Simulation summary

When a Cd(In) center (site 2 of 2) in YScInN3 (C2/m) (16.7% Cd substitution) is calculated with DFT-LDA, the calculated max. energy gap near E_F is 1.086 eV and the calculated energy separation between the highest filled and lowest empty states is 0.000 eV.
We ran DFT-LDA on a two-dimensional (2D) nanosheet of CrSBr (Pmmn) (2-layer-thick film) and found that its largest local spin magnetic moment μ_spin is 3.018 μB.
When a neutral H interstitial in GaAl3N4 (Pmc21) (32-atom cell) is calculated with GGA-PBE, the maximum displacement of a host atom from its unrelaxed position is 0.533 Å.
We ran PBE+D3(BJ) on InGa3TeSe3 (P1) and found that its lattice constant a is 3.925 Å, its b is 6.766 Å and its c-axis length is 16.68 Å.
We ran LAK on the (11-20) surface of O3-type NaCrS2 (R-3m) (7.1 Å film) and found that its VBM depth below vacuum is 4.77 eV.
We ran SevenNet-0+D3(BJ) (machine-learned potential) on a two-dimensional (2D) nanosheet of MoSeTe (R3m) (layer count 1) and found that its cleavage energy E_cl is 0.55 J m-2.
When an In(Zn) center in Zn4TeSe3 (P-43m) (1-in-16 replacement) is calculated with GGA-PBE, the largest local spin magnetic moment μ_spin is 0.183 μB.
We ran MACE-MPA-0+D3(BJ) (machine-learned potential) on a two-dimensional (2D) nanosheet of PAsO4 (Pnma) (3-layer-thick film) and found that its cleavage energy E_cl is 0.84 J m-2.
We ran PBE+D3(BJ) on Hf2ZrSe6 (P-3m1) and found that its lattice constant a is 3.722 Å and its c-axis length is 18.20 Å.
We ran MACE-MPA-0 (machine-learned potential) on Ni3Fe (I4/mmm) and found that its V/N is 11.2 Å^3/atom. In experiments on Ni3Fe (Pm-3m), the volume is 11.14 Å³/atom (diffraction).
We ran GGA-PBEsol on CdZnSe2 (R3m) and found that its calculated bandgap energy is 0.60 eV. When CdZnSe2 (alloy, F-43m) is measured, the band gap is 2.1 eV (experimental value quoted from Adachi's 2009 compilation).
When a (101) slab of Ni2TlSe2 (I4/mmm) (film thickness 11.0 Å) is calculated with MACE-MPA-0 (machine-learned potential), the surface formation energy is 0.22 J m-2.